| Formula | Space group | System | experimental value | Theory | Remark | Result |
|---|---|---|---|---|---|---|
| MgCd | Pm-3m | - | MgCd (Pmma): volume = 21.31 Å³/atom (diffraction) | r²SCAN+rVV10 | - | mean atomic volume 21 Å³/atom |
| MnPdTe2 | P-3m1 | - | - | DFT-PBEsol | - | a-axis lattice constant 4.127 angstrom; cell length c 5.692 angstrom; theoretical density 8.237 g/cc; average nearest-neighbor distance 2.768 angstrom; shortest Mn nearest-neighbour distance 2.761 angstrom; longest Mn bond length in the first coordination shell 2.846 angstrom |
| TiW2NbO8 | Pmmm | +3% [010] uniaxial strain, lateral dimensions fixed | - | DFT-r2SCAN | - | D(E) averaged from about 0.4 eV below to about 0.4 eV above E_F 0.477 states/eV per atom; ΔE vs. the undeformed cell 17.22 meV/atom; longitudinal stress in uniaxial tension (+) or compression (−) 16.34 GPa |
| cubic CaF2 | - | under uniaxial strain of -1.5% in the [110] direction | unstrained CaF2 (fluorite, Fm-3m): smallest direct gap = 11.7 eV (single crystal, Γ15-Γ1 interband transition, above exciton peak, reflection spectra) | GW (G0W0 from PBE) | - | calculated minimum vertical band gap 10.84 eV |
| Co2P | Fm-3m | - | - | MACE-MPA-0 (machine-learned potential) | - | min. optical phonon freq. at Γ (imag. as negative) 281.5 cm-1 |
| Zn2SnGeO6 | R3 | - | - | DFT-PBE | - | calculated minimum vertical band gap 1.697 eV |
| Ba2BiNbO6 | P4/mmm | - | - | MACE-MPA-0 (machine-learned potential) | - | mean atomic volume 16 Å³/atom |
| Sr2Cu3O4Cl2 | I4/mmm | - | - | DFT-PBEsol | doubtful | magnetic moment per atom 0.1 μ_B/atom |
| Cu2AlGaO4 | Imm2 | (001) biaxial strain, ε = -0.5% | - | DFT (LDA) | - | average electron effective mass 0.55 m₀ |
| BaVSe3 | P63/mmc | FM | - | revTPSS | - | magnetic moment per atom 0.2 μ_B/atom |
| PtCuAl4 | P4/mmm | - | - | DFT-PBEsol | - | formation energy per atom -0.3 eV/atom |
| MoReSe4 | Cm | - | - | optB88-vdW | - | formation energy per atom -0.4 eV/atom |
| HfTi3Se8 | Cm | - | - | DFT-PBEsol | - | mean atomic volume 23 Å³/atom |
| Co7Ru | Im-3m | - | - | SevenNet-l3i5 (machine-learned potential) | - | min. optical phonon freq. at Γ (imag. as negative) -97.92 cm-1 |
| ScGa2AlO6 | Cm | - | - | MACE-MPA-0 (machine-learned potential) | - | bulk modulus B_0 152 GPa |
| Na4Zn2CS2 | P4/mmm | - | - | DFT-PBE | without LO-TO splitting | top zone-centre optical mode 339 cm-1 |
| Au3Ag3Sn2 | Pm | - | - | vdW-DF-C09 | doubtful: it includes the strain energy of another functional's geometry | formation energy per atom 0.1 eV/atom |
| Pb3STe2 | I4/mmm | +2.4% [001] uniaxial strain, lateral dimensions fixed | - | DFT-PBE | - | ΔE vs. the undeformed cell 5.549 meV/atom; longitudinal stress in uniaxial tension (+) or compression (−) 2.084 GPa |
| Ca3SnSe4 | Pmmm | - | - | SCAN | - | average electron effective mass 0.16 m₀ |
| ZrNb3Si4 | Pm | - | - | DFT-PBE | doubtful: it includes the strain energy of another functional's geometry | formation energy per atom -0.6 eV/atom |
| Fe2Si3 | P-4c2 | (001) biaxial strain, ε = +1.5% | - | DFT-PBEsol | - | a-axis lattice constant 5.354 angstrom; cell length c 8.288 angstrom; theoretical density 5.478 g/cc; average nearest-neighbor distance 2.214 angstrom; shortest Si nearest-neighbour distance 2.198 angstrom; longest Si bond length in the first coordination shell 2.459 angstrom |
| BaSnHfZrO6 | R3m | - | - | HSE06@PBE | - | calculated energy band gap 4.4 eV |
| CsAgMnF6 | Imma | - | - | PBE+U | - | formation energy per atom -2.5 eV/atom |
| Ba2Bi2O5 | P21/c | (001) biaxial strain, ε = -1.2% | - | DFT-PBE | - | ΔE vs. the undeformed cell 2.027 meV/atom; average in-plane stress (tensile positive) -1.204 GPa |